Ir$_3$RhCu (space group Cm, no. 8) by PET-OMat-S (machine-learned potential) => volume per atom 13.9 A^3/atom
Na4Ag2PSb (space group Amm2) by PET-OMat-S (machine-learned potential) => volume per atom 24.6 A^3/atom
LaRuBiO6 (space group P312) by PBEsol+DMFT => calculated bandgap energy 0.00 eV
InGa$_2$AsSb$_2$ (space group P3m1, no. 156) by DFT-r2SCAN (remark: without LO-TO splitting) => maximum zone-center phonon frequency (no LO-TO splitting) 223 cm^-1
Ba$_4$Y$_3$LuO$_{10}$ (space group Cm, no. 8), (010)-plane biaxial strain: -1% by DFT-r2SCAN => maximum first-shell bond length around barium 2.940 Å, ε$_⊥$ (normal to the (010) plane) 0.974 %
NaLaSeS (space group C2/m, no. 12) by PET-OMat-S (machine-learned potential) => aggregate shear-wave velocity V$_S$ 2.212 km/s, elastic Debye temperature θ$_D$ 242.9 K
TiNb$_2$TaC$_4$ (space group Pmmm, no. 47) by DFT-PBEsol => bulk modulus B$_0$ 313 GPa
CaCu$_2$O$_3$ (space group Cmmm, no. 65) by DFT-PBEsol => volume per atom 11.7 A^3/atom
WMo$_5$C$_6$ (space group P$\bar{6}$m2, no. 187) by DFT-PBEsol => single-crystal elastic constant C33 908.1 GPa, single-crystal elastic constant C44 282.4 GPa, VRH Poisson's ratio 0.219, speed of sound (longitudinal, polycrystalline) 8.534 km/s, aggregate shear-wave velocity V$_S$ 5.118 km/s, elastic Debye temperature θ$_D$ 777.8 K
SrLaAuSTe2 (space group Cmcm), -0.8% biaxial strain in the (001) plane by HISS => calculated bandgap energy 1.65 eV
Cs3RbCu2P2 (space group Pm) by PET-MAD-S 1.6 (machine-learned potential) => volume per atom 31.8 A^3/atom
KNaZnS$_2$ (space group C2/c, no. 15) by SevenNet-0 (machine-learned potential) => volume per atom 25.4 A^3/atom
LaAgMo$_2$O$_8$ (silver lanthanum molybdate) (space group I$\bar{4}$, no. 82), (001)-plane biaxial strain: -1.5% by r²SCAN+rVV10 => volume per atom 13.5 A^3/atom
AlB$_3$N$_4$ (space group P$\bar{4}$m2, no. 115), (001)-plane biaxial strain: +3.6% by SG4 => strain energy 34.56 meV atom⁻¹, mean biaxial stress (tension positive) 21.54 GPa
ScGe2SbSe5 (space group Cm) by PET-OMat-S (machine-learned potential) => volume per atom 25.8 A^3/atom
WN (tungsten mononitride) (space group Cm, no. 8) by PET-OMat-S (machine-learned potential) => volume per atom 11.1 A^3/atom; vs experiment: WN (P-6m2): volume = 10.23 Å³/atom (diffraction)
Sr$_2$Al$_7$GaS$_{14}$ (space group P1, no. 1) by optPBE-vdW (remark: doubtful: it includes the strain energy of another functional's geometry) => ΔE$_f$ -1.41 eV/atom
ScHf$_4$N$_4$ (space group I4/m, no. 87) by DFT-HSE06 => ΔE$_f$ -1.65 eV/atom
Ag2CdGeSe3Te (space group Cm), +1.6% biaxial strain in the (010) plane, other dimensions held by DFT-r2SCAN (remark: without LO-TO splitting) => maximum zone-center phonon frequency (no LO-TO splitting) 251 cm^-1
CaZrP$_2$O$_8$ (space group C2/m, no. 12) by DFT-r2SCAN (remark: without LO-TO splitting) => maximum zone-center phonon frequency (no LO-TO splitting) 1218 cm^-1
KLa$_2$NbO$_6$ (space group C2/m, no. 12), (010)-plane biaxial strain: +3% by r²SCAN+D3(BJ) => strain energy 17.03 meV atom⁻¹, mean biaxial stress (tension positive) 5.419 GPa
VIr (space group Pm$\bar{3}$m, no. 221) by r²SCAN+SOC => average DOS within approximately ±0.2 eV of the Fermi level 1.017 states/eV per atom, largest atomic spin magnetic moment 1.482 Bohr magnetons, maximum absolute site-resolved orbital moment m$_{orb}$ 0.052 Bohr magnetons
Pb7SnTe8 (space group Fm-3m) by GW (G0W0@r²SCAN) => calculated bandgap energy 0.70 eV
K$_2$LiAs (space group R3m, no. 160) by DFT-HSE06 => calculated min. direct gap 0.669 eV, harmonic mean of the directional hole effective masses 0.407 m_e